First-principles data

When cubic MnCoCs2F6 in Fm-3m is calculated with r²SCAN+rVV10, the formation energy per atom is -2.82 eV atom⁻¹. We ran GGA-PBE on monoclinic RhLu4LiSi4 in P2_1/m and found that its ρ is 8.07 g/cm^3, its E_hull (compound itself excluded from the hull) is 32 meV/atom, its E_coh is 5.01 eV atom⁻¹ and its total density of states (TDOS) at EF is 0.66 per eV per atom. We ran DD-r²SCANH with spin-orbit coupling on TlSr2TaO6 in I4/m and found that its DD-r2SCANH minimum direct gap minus fundamental gap is 0.13 eV. We ran GGA-PBEsol on PbHgF6 in R-3 and found that its ρ is 6.50 g/cm^3. We ran GGA-PBE on rhombohedral yttrium chromium borate in R32 and found that its total magnetic moment per atom is 0.15 μB per atom. We ran r2SCAN meta-GGA on rhombohedral ZnPbF6 in R-3 and found that its calculated energy gap is 2.55 eV. We ran r2SCAN meta-GGA on tetragonal Nb3TaO5 in I-4m2 and found that its ρ is 8.11 g/cm^3, its E_hull (compound itself excluded from the hull) is 61 meV/atom, its E_coh is 6.98 eV atom⁻¹ and its total density of states (TDOS) at EF is 0.23 per eV per atom. When rhombohedral Ta3Zr5C8 in R-3m is calculated with GGA-PBE, the atomic volume is 12.3 Å3/atom. Experimentally, BiCoO3 (perovskite, P4mm) has a Néel temperature of 470 K (approximate, C-type order). We ran r²SCAN+U fit to orders, Monte Carlo on orthorhombic bismuth cobaltate in Pbcm (transition: Néel) and found that its Néel point from a spin-model fit to magnetic orders is 261 K. We ran r2SCAN meta-GGA on monoclinic YNaSe2 in P2/m and found that its atomic volume is 25.3 Å3/atom. Measurements on CoO (Fm-3m) find a formation enthalpy of -237.9 kJ/mol. We ran r²SCAN+U on monoclinic cobaltous oxide in C2 and found that its formation energy per atom is -1.20 eV atom⁻¹. When tetragonal PbCaCl4 in I4_1/amd is calculated with r2SCAN meta-GGA, the r2SCAN electronic dielectric constant is 3.67. We ran r2SCAN meta-GGA on monoclinic PdMn2As in P2_1/m and found that its atomic volume is 15.9 Å3/atom. Experiment gives Nd2O3 (Ia-3) an optical gap of 4.8 eV (give or take 0.1, at an unstated temperature, by spectroscopic ellipsometry, on an epitaxial film). When tetragonal neodymium sesquioxide in P4/mbm is calculated with HSE06 hybrid DFT (remark: 4f levels left out), the calculated direct band gap is 2.19 eV. In experiments on LaCrO3 (Pnma), the optical gap is 3.4 eV (orthorhombic, optical measurement) and the density is 6.74 g/cm³ (perovskite). When orthorhombic lanthanum orthochromite in Pnma is calculated with HSE06 hybrid DFT, the calculated direct band gap is 4.44 eV, the ρ is 6.79 g/cm^3 and the E_hull (compound itself excluded from the hull) is -108 meV/atom. We ran HSE06 hybrid DFT on CuZnPS4 in I-4 and found that its calculated direct band gap is 3.37 eV.